First-principles data

Crystal  Symmetry  Case  observed  Theory  Remark  Result
AlB2P2As  I-4m2  -1.5% biaxial strain in the (100) plane  -  r²SCAN  -  minimum optical phonon frequency ω_min at the Γ point (imaginary modes negative) 156.9 cm-1; mean κ_lat (T = 300 K) 135.4 W/mK; in-plane (⊥ c) lattice thermal conductivity at room temperature 161.5 W/mK; isotropic average of the lattice thermal conductivity tensor at room temperature in the absence of isotopic disorder 138.3 W/mK
LiInS2  R3m, no. 160  -  LiInS2 (Pna21): volume = 22.43 Å³/atom (diffraction)  PET-OMat-S (machine-learned potential)  -  average volume per atom 23.4 Å^3/atom
Sr2CaPbTe4  P2/m, no. 10  -  -  MACE-MPA-0 (machine-learned potential)  -  average volume per atom 36.1 Å^3/atom
HgIn4Sb4S  R3m, no. 160  +2% strain along [1-100], no Poisson relaxation  -  CHGNet 0.3.0 (machine-learned potential)  -  energy difference ΔE with respect to the unstrained lattice 1.593 meV atom⁻¹; uniaxial stress (tension positive) 0.748 GPa
ZrTaZn4  F-43m  -  -  WC  -  mean density of states in a window of roughly ±0.2 eV centred on E_F 1.036 states/eV per atom
VSn2S2Se4  P3m1, no. 156  -  -  HSE  -  theoretical energy gap 0.00 eV
Mg2Mn2SeTe3  P-4m2, no. 115  -  -  HSE  not the ground state  calculated density 4.085 g/cm^3; average nearest-neighbor distance 2.716 Å; unit-cell parameter a 4.481 Å; c-axis length 12.56 Å; ⟨d⟩ from the Mn site to its 4 NNs 2.689 Å
Sr2CuO3  Immm, no. 71  +2.4% biaxial strain parallel to (001)  unstrained Sr2CuO3 (Immm): volume = 14.54 Å³/atom (diffraction)  r²SCAN  -  average volume per atom 15.0 Å^3/atom